Simulation summary

Q: What does HSE06 give for a thin (110)-oriented layer of Al3Co2Pt (slab thickness of about 8 Å, indexed in the ordered cell, Al atoms nearest the surface replaced with Ru)?
A: The calculated band gap is 0.00 eV.

Task: estimate the LDA result for Ti substituting for Nb (14-fold site) in Nb6CP2 [C2/m] (1 in 18) (remark: doubtful: it includes the strain energy of another functional's geometry).
Answer: substitution energy -0.45 eV

Task: estimate the HSE06 result for NiNbO4 [I41md] (remark: doubtful: it includes the strain energy of another functional's geometry).
Answer: formation energy -1.97 eV per atom

Task: estimate the BEEF-vdW result for a Sc_{Ba} center (site 2 of 2) in 6H-BaFeO3 [P63/mmc] (on 1 of 6 sublattice sites).
Answer: density of states within about 0.4 eV of the Fermi level 0.332 states/eV per atom, spin polarisation near the Fermi level -81.33 %, net spin moment of the cell 18.99 μB and largest spin moment on one atom 3.680 μB

Q: What does GFN1-xTB (tight binding) give for a Sb_{Nb} center in Nb3S4 [P63/m] (on 1 of 12 sublattice sites)?
A: The density of states within about 0.4 eV of the Fermi level is 0.797 states/eV per atom.

Task: estimate the r2SCAN result for a neutral V_{Y} center (site 1 of 2) in AgPd12Y3 [P4/mmm] (supercell size: 32 atoms).
Answer: density of states within about 0.4 eV of the Fermi level 0.777 states/eV per atom

Task: estimate the PBEsol result for P2RhRuSr [I-4m2].
Answer: bulk modulus 96 GPa

Task: estimate the HSE06 result for a 2D form of Hf3PtS8.
Answer: ionization potential 6.84 eV

Task: estimate the PBEsol result for a Br_{S} center in SZr [P4/nmm] (on 1 of 16 sublattice sites).
Answer: substitution energy 2.09 eV

Task: estimate the r²SCAN+rVV10 result for a Li_{Ga} center in Co5FeGa2 [I4/mmm] (on 1 of 8 sublattice sites).
Answer: density of states within about 0.4 eV of the Fermi level 0.517 states/eV per atom, spin polarisation near the Fermi level -40.41 %, net spin moment of the cell 43.16 μB and largest spin moment on one atom 3.047 μB

Q: What does PBEsol give for a neutral Li interstitial in Ge8S3Te5 [Cm] (32-atom cell)?
A: The largest shift of a host atom is 0.611 Å.

Q: What does HSE06 give for Au9Ca3Sn2(010) surface [C2/m] (film thickness 10.4 Å)?
A: The calculated band gap is 0.00 eV.

Q: What does r2SCAN give for a neutral Mo vacancy in TaMoFe4 [F-43m] (24-atom cell)?
A: The density of states within about 0.4 eV of the Fermi level is 0.740 states/eV per atom, the spin polarisation near the Fermi level is 14.43 %, the net spin moment of the cell is 36.63 μB and the largest spin moment on one atom is 2.588 μB.

Task: estimate the r2SCAN result for CdSn3Te4(110) surface [P4/mmm] (film thickness 15.5 Å).
Answer: surface energy 0.21 J/m²

Task: estimate the AM05 result for a Se_{Cl} center in As2Ba4ClI [P2/m] (on 1 of 4 sublattice sites) (remark: doubtful: it includes the strain energy of another functional's geometry).
Answer: substitution energy 1.42 eV

Task: estimate the PET-OMat-S (machine-learned potential) result for SiN2 [Pa-3].
Answer: volume 7.5 Å³ per atom

Task: estimate the PBEsol result for Cr2Mn3Al [P4/mmm].
Answer: formation energy -0.16 eV per atom

Task: estimate the revPBE0 result for a neutral Mn interstitial in K2H2MnOF5 [P21/m] (44-atom cell) (remark: not the ground state).
Answer: net spin moment of the cell 23 μB and largest spin moment on one atom 4.347 μB

Task: estimate the LDA result for a K_{Sr} center in Ag2Mg6Sr [P4/mmm] (on 1 of 4 sublattice sites).
Answer: density of states within about 0.4 eV of the Fermi level 0.403 states/eV per atom

Task: estimate the r2SCAN result for the (100) surface of HfZrAg [P4/nmm] (6.2 Å film).
Answer: surface energy 1.77 J/m²

Q: What does PBEsol give for BaAu6Ge [R-3m]?
A: The density of states within about 0.2 eV of the Fermi level is 0.334 states/eV per atom, the shear modulus (Hill average) is 15.45 GPa, the Young's modulus (Hill average) is 43.96 GPa, the elastic constant C11 is 148.6 GPa, the elastic constant C12 is 89.48 GPa and the elastic constant C13 is 68.54 GPa.

Q: What does PBEsol give for a neutral Sc_{Mg} center in Mg2Ni3Sc3 [P63/mcm] (32-atom cell, μi = μi(pure element))?
A: The formation energy is -0.23 eV.

Task: estimate the r²SCAN-L result for a neutral V_{S} center (site 1 of 10) in MoNb4S10 [R3m] (45-atom cell, μi = μi(pure element)) (remark: doubtful: it includes the strain energy of another functional's geometry).
Answer: formation energy 2.32 eV

Task: estimate the r2SCAN result for Ba2CuGe2O7 [P-421m].
Answer: lattice constant a 8.521 Å, lattice constant c 5.415 Å, density 5.029 g/cm³, mean distance to the nearest neighbour 1.920 Å and mean distance from Cu to its 4 nearest neighbours 1.944 Å
In the lab, it shows a = 8.466, c = 5.445 Å (tetragonal, non-centrosymmetric, X-ray diffraction).